Calculated properties

Au2 Ni2 Sb1 Sn1 in I4mm; DFT (PBEsol); density of states within about 0.2 eV of the Fermi level 0.654 states/eV per atom; shear modulus (Hill average) 30.20 GPa; Young's modulus (Hill average) 83.76 GPa; elastic constant C11 162.2 GPa; elastic constant C12 79.66 GPa; elastic constant C13 111.2 GPa
Cr1 Ni1 Se2 in P3̄1m; PBEsol+SOC (remark: not the ground state); density of states within about 0.4 eV of the Fermi level 0.716 states/eV per atom; largest spin moment on one atom 2.950 μB; largest orbital moment on one atom, in size 0.016 μB
MnFeInGa in Pmmm, -2% biaxial strain in the (010) plane; PBEsol+DMFT; largest lasting moment of a d shell in the paramagnet 3.200 μB; largest instantaneous moment of a d shell 3.422 μB
As2 Br1 I1 Sr4 in R3̄m; DFT (PBEsol); lowest optical phonon at the zone centre (negative if imaginary) 35.36 cm⁻¹; mean electronic relative permittivity 6.147; long-wavelength refractive index (mean over directions) 2.479
CuAu3I4 in P-43m; DFT (PBEsol); transverse speed of sound in a polycrystal 1.031 km/s; elastic Debye temperature 111.2 K
La1 Rb1 S1 Se1 in R3m; EV93; calculated smallest direct gap 3.110 eV
Au4 V1 in I4/mmm; r²SCAN-L; density of states within about 0.2 eV of the Fermi level 0.680 states/eV per atom
Hg1 Mg1 Te2 in I4̄2d; DFT (PBEsol) (remark: doubtful); mean electronic relative permittivity 8.952; mean lattice thermal conductivity at 300 K 1.155 W/(m K); lattice thermal conductivity across the c axis at 300 K 1.164 W/(m K); lattice thermal conductivity along the c axis at 300 K 1.136 W/(m K); mean lattice thermal conductivity at 300 K with a single isotope of each element 1.161 W/(m K); long-wavelength refractive index (mean over directions) 2.992
InGa2Al3As6 in P3m1; DFT (r2SCAN); energy of formation -0.5 eV per atom
Au2In2S3Se in C2; hybrid DFT (HSE06); density 6.320 g/cm³; mean distance to the nearest neighbour 2.396 Å; lattice constant a 12.87 Å; lattice constant b 5.974 Å; lattice constant c 6.245 Å; β of the conventional cell 119.1 °
Au1 K1 Na1 P1 in Ama2; DFT (r2SCAN); lowest optical phonon at the zone centre (negative if imaginary) 46.57 cm⁻¹
ScIn2AlN4 in R-3m, +2.4% biaxial strain in the (0001) plane; DD-PBE0; calculated band gap 2.4 eV
YAg2Al in P63/mmc, on the lattice of YPd2Al; WC; calculated band gap 0.0 eV
Al2 S1 Se1 in P3m1; r²SCAN+D3(BJ); volume 23 Å³ per atom
antiperovskite Lu3AlC in Pm-3m; SCAN+rVV10; energy of formation -0.6 eV per atom
Mg1 Mo1 Rh2 in P4/mmm; DFT (PBEsol) (remark: without LO-TO splitting); top optical phonon 294 cm⁻¹
HgCd3S2Te2 in P3m1, on the lattice of HgZn3S2Te2; HSEsol; calculated smallest direct gap 0.539 eV
Al1 Au1 in P6̄m2; WC; density of states within about 0.2 eV of the Fermi level 0.297 states/eV per atom; mean Fermi velocity 11.23 10⁵ m/s
TeO3 in R-3c; PET-MAD-S 1.6+D3(BJ) (machine-learned potential); volume 11 Å³ per atom [experiment: volume = 11.35 Å³/atom (diffraction)]
H2 Lu2 Se1 Te1 in P6̄m2, 1/1 SL; r²SCAN+D4; static permittivity 15
Cu1 Hf1 Ir1 in Cmcm, -1.5% equibiaxial strain in (010); DFT (r2SCAN); longest distance from Hf to its first shell of neighbours 3.309 Å; strain normal to the (010) plane 1.791 %
CdZn5Se6 in P-4m2; DFT (PBEsol); volume 23 Å³ per atom
Hf1 Sn1 Te6 Zr1 in P3m1; DFT-LDA; density of states within about 0.2 eV of the Fermi level 0.365 states/eV per atom
Al3 As2 Cu1 Se2 in P4̄m2; DFT (r2SCAN); lattice constant a 3.973 Å; lattice constant c 11.26 Å; density 4.223 g/cm³; mean distance to the nearest neighbour 2.431 Å
hexagonal CsVCl₃ in P6₃/mmc; PBE0 (remark: not the ground state); net moment 0.6 μB per atom
Ca6 Mg2 N1 in Fm3̄m; DFT-LDA; volume 28 Å³ per atom
Li1 O4 P1 Zn1 in I4̄; PET-OMAD-S+D3(BJ) (machine-learned potential); volume 12 Å³ per atom [experiment: Li1 O4 P1 Zn1 (Cc): volume = 12.02 Å³/atom (diffraction)]
orthorhombic Ta₃N₅, +0.75% equibiaxial strain in (010); DFT (r2SCAN); volume 13 Å³ per atom [experiment: unstrained Ta3N5 (Cmcm): volume = 12.82 Å³/atom (diffraction)]
Cd2 Cu1 Ga1 Se4 in I4̄, -3.6% equibiaxial strain in (110); DFT-LDA (remark: doubtful: the gap is so narrow that the bands may be crossed or inverted); calculated band gap 0.0 eV
Lu2 Se1 Sn1 in R3̄m; DFT (PBEsol); resistivity times mean free path, ρλ (mean over directions) 26.18 10⁻¹⁶ Ω m²; resistivity times mean free path, ρλ (in the basal plane) 22.66 10⁻¹⁶ Ω m²; resistivity times mean free path, ρλ (along c) 37.96 10⁻¹⁶ Ω m²; Poisson's ratio (Hill average) 0.336; longitudinal speed of sound in a polycrystal 3.267 km/s; transverse speed of sound in a polycrystal 1.625 km/s
N6 Sr1 in Fddd; DFT (r2SCAN); energy of formation -0.2 eV per atom [experiment: formation enthalpy = 8.8 kJ/mol (298 K)]
Co3Pd in Immm; DFT (r2SCAN); net moment 1.5 μB per atom